Calculated properties

* MoTeO5 in No. 4: at 0 K, r2SCAN+rVV10 largest clamped Pockels coefficient r 17.49 pm/V, largest clamped n³r 172.9 pm/V, clamped n³r over the permittivity along the field in the best direction 12.00 pm/V
* Ru2BeAl in Fm-3m: PBEsol with the coupling to phonons Sommerfeld coefficient γ 18.08 mJ/(mol K²)
* InBiO3 in No. 33: HSE06 magnetic moment 0.0 μB per atom
* RbLiSe in P4/nmm: r2SCAN+rVV10 (remark: without LO-TO splitting) highest zone-center phonon 363 cm⁻¹
* Rh3SrB2 in No. 191: PBEsol magnetic moment 0.0 μB per atom
* Y3PaC2H4 in No. 164: r2SCAN volume 14 Å³ per atom
* LiZn2Al in Pmmn: PBEsol logarithmic mean energy of the phonons that couple 18.9 meV, product of λ and the phonons' mean square energy 157 meV²
* CdYKTe3 in No. 186: r2SCAN+rVV10 volume 35 Å³ per atom
* ScSiTe3 in No. 162: HSE06 calculated band gap 1.2 eV
* PdRb2O2 in No. 71: r2SCAN highest vibration at Γ, without the longitudinal shift 506 cm⁻¹, frequency of the strongest infrared line 433 cm⁻¹, share of the strongest infrared line in the strength of all 68 %, strength of the strongest infrared line 1352 km/mol per formula unit, strength per volume of all the infrared lines 22.18 km/mol per Å³
* BiSI in No. 12: r2SCAN+D3 density 6.45 g/cm³; vs experiment: BiSI (Pnma): density = 6.87 g/cm³ (298 K, X-ray)
* SnIn6Ca in No. 71: r2SCAN formation energy -0.2 eV per atom
* Li2HgAl in P4/mmm: r2SCAN magnetic moment 0.0 μB per atom
* LiTbCr2O8 in P-4n2: r2SCAN electronic permittivity by r2SCAN 3.38
* Cu2PbO2 in No. 15: r2SCAN magnetic moment 0.0 μB per atom
* SnBrCl in Pnma: r2SCAN field gradient Vzz at Cl 5.32 10²¹ V/m², asymmetry η of the gradient at Cl 0.37, quadrupole resonance frequency of ³⁵Cl 5.38 MHz, quadrupole coupling of ³⁵Cl 10.51 MHz
* SrHCl in No. 129: r2SCAN+D3 density 3.58 g/cm³, energy above competing phases -55 meV/atom; vs experiment: density = 3.52 g/cm³ (PbFCl type)
* ZrSnO4 in Pmn21: r2SCAN+rVV10 formation energy -2.8 eV per atom
* NbBiO4 in No. 13: HSE06 calculated least direct gap 3.32 eV; vs experiment: NbBiO4 (P-1): optical gap = 3.36 eV (at an unstated temperature, by diffuse reflectance, on a polycrystal)
* TlCl in Pm-3m: optB86b-vdW magnetic moment 0.0 μB per atom
* geikielite (MgTiO3) in R-3: r2SCAN calculated least direct gap 4.08 eV; vs experiment: band gap = 3.7 eV (geikielite)
* Al3Re2Si in No. 99: r2SCAN density 9.59 g/cm³, cohesive energy 5.48 eV/atom, states at Fermi level 0.593 per eV per atom
* AlYGe in No. 63: PBEsol, at 300 K with vibrations volume at 300 K with vibrations by PBEsol 20.07 Å³ per atom; vs experiment: volume = 20.31 Å³/atom (diffraction)
* Na2HPO4 in No. 31: r2SCAN, of the electrons alone, at long wavelengths refractive index 1.447, birefringence 0.058; vs experiment: Na2HPO4 (P21/m): refractive index = 1.499 (at 589 nm, middle principal value)